Computed values

orthorhombic Y$_{2}$HfTi$_{3}$Ir$_{4}$ (space group #21), under uniaxial strain of -0.8% in the [100] direction; PBEsol; electronic DOS in a window of about ±0.2 eV centered on the Fermi energy: 0.969 states/eV per atom; energy relative to the unstrained structure: 0.565 meV/atom; uniaxial stress (+ tensile, − compressive): -1.071 GPa
rhombohedral YZrPSe (space group #160); rev-vdW-DF2; average volume per atom: 21 Å^3/atom
monoclinic Ge$_{3}$Sn$_{3}$C$_{2}$ (space group #8); r²SCAN; average Sn-site bond length (first coordination sphere): 2.246 Å
rock-salt zirconium mononitride; rVV10 (remark: without LO-TO splitting); top zone-centre optical mode: 466 cm^-1
orthorhombic BaMoO$_{4}$ (barium molybdate) (space group #63); LDA; average electron effective mass: 1.30 mₑ
rhombohedral In$_{3}$GaAs$_{4}$ (space group #160), cell parameters taken from In$_{3}$GaP$_{4}$; LAK; calculated direct band gap: 0.829 eV [measured: unstrained In0.75Ga0.25As (alloy, F-43m): band gap = 0.57 eV (12 K, band-to-band photoluminescence peak)]
tetragonal BaMn$_{2}$NAs (space group #107); PBEsol+DMFT; largest paramagnetic-state d-shell local moment at long times: 1.578 μ_B; highest instantaneous on-site magnetic moment of the d electrons: 2.463 μ_B; quasiparticle mass enhancement: 3.717
Ag2O3 (space group Fdd2), -2% biaxial strain in the (100) plane; HSE06; lattice parameter a: 10.57 Å; b: 12.49 Å; lattice parameter c: 3.742 Å; density: 7.096 g cm⁻³; average nearest-neighbor distance ⟨d$_{NN}$⟩: 1.954 Å; shortest Ag nearest-neighbour distance: 1.936 Å [measured: Ag2O3 (Fdd2): a = 10.49, b = 12.869, c = 3.664 Å (diffraction, on the paper's own axes); unstrained Ag2O3 (Fdd2): density = 7.084 g/cm³]